## KRbSn2O3 (space group R-3m), +1.6% biaxial strain in the (0001) plane
HSE06@PBE results
computed direct gap Eg,dir: 1.636 eV

## CuCoAl (space group Pmmm), fixed CuRhAl cell
DFT-PBEsol results
net spin moment: 0.0 μB/atom

## PbSi7C8 (space group P3m1), uniaxial strain ε = +0.75% along [0001]
GFN1-xTB (tight binding) results
total energy per atom referenced to zero strain: 0.796 meV/atom
uniaxial stress (+ tensile, − compressive): 2.852 GPa

## ScSnSe2I (space group I-4m2), +1% uniaxial strain along [001]
DFT (LDA) results
total energy per atom referenced to zero strain: 0.598 meV/atom
uniaxial stress (+ tensile, − compressive): 0.610 GPa

## ordered In0.75Ga0.25Se (space group Pm), uniaxial strain ε = -1.2% along [100]
PBE+D3(BJ) results
directional harmonic mean hole mass ⟨1/mh*⟩⁻¹: 0.134 m0
total energy per atom referenced to zero strain: 0.787 meV/atom
uniaxial stress (+ tensile, − compressive): -0.727 GPa

## VTiCN (space group P4/mmm)
DFT-PBEsol results
E_form: -1.1 eV/atom

## CsCl-type HfRu
DFT-PBEsol results
bulk modulus B: 215 GPa

## Ti5C2N3 (space group I4/mmm), uniaxial [001] strain of +3%, laterally clamped
DFT-PBE results
average nearest-neighbor distance: 2.140 Å
minimum first-shell distance around C: 2.140 Å
maximum first-shell C–neighbour separation r_max: 2.212 Å

## Zn2AsBr (space group R3m), +2.25% [0001]/[1-100] shear strain
hybrid DFT (HSE06) results
computed Eg: 0.3 eV

## ordered Hf0.5Ti0.5O2 (space group Cm), uniaxial strain ε = -2% along [010]
DFT-PBE results
total energy per atom referenced to zero strain: 3.165 meV/atom
uniaxial stress (+ tensile, − compressive): -3.652 GPa

## HfRuN2 (space group P-6m2)
DFT-PBE results
density of states N(E) averaged over approximately EF ± 0.2 eV: 0.715 states/eV per atom
mean carrier speed at the Fermi energy: 2.676 10⁵ m/s

## Co2Ti2SiGe (space group P-6m2), on the lattice of Co2Ni2SiGe
DFT-PBEsol results
density of states N(E) averaged over approximately EF ± 0.2 eV: 1.013 states/eV per atom
spin polarization P close to the Fermi level: -1.23 %
highest spin moment of any atom: 0.614 μ_B

## ordered Na0.5Li0.5Ta0.5Nb0.5O3 (space group R3)
optB86b-vdW results
remark: doubtful: it includes the strain energy of another functional's geometry
E_form: -2.8 eV/atom

## Fe3CoPt3Ni (space group P2/m)
DFT-PBEsol results
E_form: -0.1 eV/atom

## La2C3 (space group I-43d), -1.6% biaxial strain in the (001) plane
PET-MAD-S 1.6 (machine-learned potential) results
volume: 17 Å³ per atom
experiment: unstrained La2C3 (I-43d): volume 17.14 Å³/atom (diffraction)

## cubic SrRuO3
DFT (r2SCAN) results
remark: doubtful
net spin moment: 0.4 μB/atom
experiment: SrRuO3 (perovskite): saturation moment per atom 0.32 μB (approximate, ground state)

## NiSb (space group F-43m)
DFT (r2SCAN) results
computed Eg: 0.0 eV

## BiPF10 (space group P-1), biaxial ε∥ = +2%, (010) plane
HSE06@PBE results
computed Eg: 3.9 eV

## AgInPBr (space group P2/m)
PBEsol+D3(BJ) results
computed Eg: 0.0 eV

## TiO2 (space group I4_1/amd), fixed HfO2 cell
DFT-PBEsol results
average nearest-neighbor distance: 2.062 Å
average distance from the Ti site to its 6 nearest neighbors: 2.062 Å

## ordered ZnS0.875Se0.125 (space group Pm), uniaxial strain ε = +3% along [010]
Stillinger-Weber (force field) results
total energy per atom referenced to zero strain: 4.149 meV/atom
uniaxial stress (+ tensile, − compressive): 2.382 GPa

## VCl3, nanosheet
DFT (r2SCAN) results
net spin moment: 0.5 μB/atom

## LiZrNbCu (space group Pmm2)
DFT (LDA) results
computed Eg: 0.0 eV

## ordered Sn0.125Si0.875C (space group R3m)
DFT-PBE results
E_form: -0.1 eV/atom